Simulation summary

- triclinic C6H14ClNO3Zn in No. 2: r2SCAN+rVV10 average volume of nitrogen atoms by Bader partitioning 8.5 Å3, average volume of hydrogen atoms by Bader partitioning 5.4 Å3, average volume of zinc atoms by Bader partitioning 10.7 Å3, average volume of carbon atoms by Bader partitioning 7.5 Å3, average volume of oxygen atoms by Bader partitioning 13.7 Å3, average volume of chlorine atoms by Bader partitioning 32.2 Å3
- monoclinic Ca2CdSnBr8 in No. 10: r2SCAN+rVV10 Cd 4d orbital occupancy per atom 10, occupied Cd 4d band center relative to the valence band maximum -8.10 eV, Sn 5s orbital occupancy per atom 2.0, occupied Sn 5s band center relative to the valence band maximum -4.92 eV, Sn 5p orbital occupancy per atom 1.4, Br 4p orbital occupancy per atom 5.6
- rhombohedral B3N3Cl6 in No. 146: r2SCAN+rVV10 DOS effective mass md* of the conduction band 2.2 m0, CB effective density of states at 300 K 8.4e+19 cm⁻³, CB1–CB2 separation 1.85 eV, effective mass of holes 2.5 m0, valence-band density-of-states effective mass 3.9 m0, valence-band effective DOS at 300 K 1.9e+20 cm⁻³
- wurtzite GaN in No. 186: HSE computed Eg^dir 3.20 eV, computed Eg (with SOC) 3.20 eV [experimental value: band gap 3.44 eV (hexagonal, 298 K), band gap 3.34 eV]
- trigonal MgNiMnF6 in No. 163: r2SCAN+U Ni 3d orbital occupancy per atom 8.2, occupied Ni 3d band center relative to the valence band maximum -2.69 eV, Mn 3d orbital occupancy per atom 5.1, occupied Mn 3d band center relative to the valence band maximum -1.45 eV, F 2p orbital occupancy per atom 5.8, occupied F 2p band center relative to the valence band maximum -4.17 eV
- tetragonal Ti2MoB2 in No. 127: r²SCAN nearest-neighbour B–B distance 1.79 Å, Ti–B nearest-neighbor distance 2.39 Å, Mo–B nearest-neighbor distance 2.46 Å
- monoclinic Sc6As3Se2S in No. 12: r²SCAN elastic tensor component C46 -8.5 GPa
- Dy2Mn12P7 in P-6: r²SCAN ΔEf -0.77 eV atom⁻¹